DFT results

At the r2SCANh level, Be1 P4 Zn1 [C222_1, no. 20] shows a volume of 18 Å³ per atom.
According to hybrid DFT (HSE06), BaCe2O2Te2 [I4/mmm] has a theoretical least direct gap of 1.88 eV.
At the DD-r2SCANH with spin-orbit coupling level, Ag2 Li1 S4 Sb1 [I-42m, no. 121] shows an excess of the least direct gap over the band gap by DD-r2SCANH of 0.00 eV.
At the DFT (r2SCAN) level, a (001) slab of α-PbO2-type GeO2 [Pbcn, no. 60] shows a surface energy of 1.5 J/m².
According to DFT (r2SCAN), C3 Hg1 Si3 [Pm-3n, no. 223] (temperature: 300) has a lattice thermal conductivity in its best direction at 300 K by the Boltzmann equation in r2SCAN of 81.86 W/(m K), a mean lattice thermal conductivity with one isotope of each element at 300 K by the Boltzmann equation in r2SCAN of 86.09 W/(m K), a share of the heat-carrying phonons' scattering that is by four-phonon collisions at 300 K by the Boltzmann equation in r2SCAN of 3.0 %, a free path beyond which half of the heat is carried at 300 K by the Boltzmann equation in r2SCAN of 748.8 nm, a lattice thermal conductivity along a at 300 K by the Boltzmann equation in r2SCAN of 81.86 W/(m K) and a lattice thermal conductivity along b at 300 K by the Boltzmann equation in r2SCAN of 81.86 W/(m K).
According to DFT (r2SCAN), Ba1 Sn2 [P-3m1, no. 164] has a bulk modulus of 37 GPa.
According to r2SCAN+rVV10, Ca2 O6 Sb1 Tl1 [P2_1/c, no. 14] has a net moment of 0.0 μB per atom.
Measurements on Ga1 Li1 O2 (Pna21) find a thermal conductivity of 17 W/(m K) (single crystal, 295 K, 3-omega). At the Boltzmann equation in PET-MAD, on a structure that the potential relaxed and DFT didn't level, Ga1 Li1 O2 [R-3m, no. 166] (temperature: 300) shows a share of the lattice thermal conductivity that is tunnelling between modes at 300 K by the Boltzmann equation in a learned potential of 4.27 %, a share of the heat-carrying phonons' scattering that is by four-phonon collisions at 300 K by the Boltzmann equation in a learned potential of 9.4 %, a free path beyond which half of the heat is carried at 300 K by the Boltzmann equation in a learned potential of 15.4 nm, a lattice thermal conductivity along a at 300 K by the Boltzmann equation in a learned potential of 12.03 W/(m K), a lattice thermal conductivity along b at 300 K by the Boltzmann equation in a learned potential of 12.03 W/(m K) and a lattice thermal conductivity along c at 300 K by the Boltzmann equation in a learned potential of 5.65 W/(m K).
At the hybrid DFT (HSE06) level, Bi1 Cu1 Te2 [R3m, no. 160] shows a volume of 30 Å³ per atom.
At the the Bethe-Salpeter equation (on r2SCAN's bands) level, Au1 K1 S1 [I4/mmm, no. 139] shows a binding energy of the lowest singlet exciton by the Bethe-Salpeter equation of 0.919 eV, a height of the lowest singlet exciton above the lowest triplet of 39.8 meV, a separation of the lowest singlet from the first that isn't dark of 622 meV and a height of the first bright exciton above the lowest singlet of 622 meV.
According to DFT (r2SCAN), Ga1 Sb1 Te1 [Pnma, no. 62] has a theoretical band gap of 1.4 eV.
As measured, Ba1 Sn1 (Cmcm) has a volume of 38.53 Å³/atom (diffraction). According to DFT (r2SCAN), Ba1 Sn1 [Cmcm, no. 63] has a volume of 40 Å³ per atom.
At the hybrid DFT (HSE06) level, O8 Te3 [C2, no. 5] shows a net moment of 0.0 μB per atom.
At the r2SCAN+U level, B2 O5 V1 [C2, no. 5] shows an energy of formation of -2.5 eV per atom.
At the DFT (r2SCAN) level, LaRu2Si2 [I4/mmm] shows an energy of formation of -0.9 eV per atom.
According to DFT (r2SCAN), As2 Ge2 S7 [P2_1/c, no. 14] has a density of 2.73 g/cm³, an energy above competing phases of 2 meV/atom and a cohesive energy of 3.40 eV/atom.